{"formula": "SrAuSi3", "sg": "I4mm", "case": "(100) surface, 6.6 Å film", "xc": "PBEsol", "specific surface energy [J/m^2]": 0.89}
{"formula": "alpha-ThSi2-type lanthanum disilicide", "sg": "I41/amd", "xc": "LDA", "remark": "doubtful: it includes the strain energy of another functional's geometry", "formation energy per atom [eV atom⁻¹]": -0.66, "experiment": "formation enthalpy -44.4 kcal/mol, or -0.642 eV/atom (298 K)"}
{"formula": "Ga2NP", "sg": "P3m1", "xc": "PW91", "DOS near E_F (about ±0.4 eV) [states/eV per atom]": 0.072}
{"formula": "zincblende aluminum arsenide(110) slab", "sg": "F-43m", "case": "4.1 Å thick layer", "xc": "HSE06", "electron affinity [eV]": 3.47, "experiment": "AlAs (F-43m): electron affinity 3.5 eV (approximate value)"}
{"formula": "Ca2GaSb", "sg": "Amm2", "xc": "PET-OMAD-S (machine-learned potential)", "lowest zone-centre optic mode frequency (negative when imaginary) [cm⁻¹]": 70.56}
{"formula": "MnP-type PtGe", "sg": "Pnma", "case": "(010) surface, 5.6 Å film", "xc": "PBE", "DOS near E_F (about ±0.4 eV) [states/eV per atom]": 0.492}
{"formula": "α-germanium monosulfide", "xc": "rev-vdW-DF2", "hole effective mass (harmonic mean over directions) [m₀]": 0.444, "experiment": "hole mass 2.44 m_e (orthorhombic layered, along c, 77 K, ARPES)"}
{"formula": "In2SeS", "sg": "R3m", "case": "2D sheet, 2L", "xc": "PBE+D3(BJ)", "avg. NN distance r_NN [Å]": 2.599, "distance between the outermost atomic planes [Å]": 13.48, "mean spacing of neighbouring layers [Å]": 8.204}
{"formula": "Hg4Se3Te", "sg": "P3m1", "case": "Ag_Hg center (site 1 of 4), 1 of 16 replaced", "xc": "r2SCAN+D3(BJ)", "remark": "doubtful: the moment doesn't fit the electron count, so bands are partly filled on this k-mesh", "M_tot per cell [Bohr magnetons]": 0.667, "maximum spin magnetic moment on a single atom [Bohr magnetons]": 0.084}
{"formula": "1T-platinum diselenide", "sg": "P-3m1", "xc": "PBE+D3(BJ)", "DOS near E_F (about ±0.2 eV) [states/eV per atom]": 0.239, "average Fermi velocity [10⁵ m/s]": 4.688}
{"formula": "SnSSe", "case": "As_Se center in a sheet, 8.33% As doping", "xc": "PW91", "remark": "doubtful", "WF [eV]": 6.03}
{"formula": "KRbTa2O6", "sg": "C2/m", "xc": "LDA", "calculated E_g [eV]": 3.48}